Q: What does DFT (PBEsol) give for GaYTe₂H₂ [Pmm2, No. 25]?
A: The volume is 19 Å³/atom.

Q: What does DFT (PBEsol) give for InGaO3 [Pnma]?
A: The volume is 11 Å³/atom.
When InGaO3 (P63/mmc) is measured, the volume is 11.42 Å³/atom (diffraction).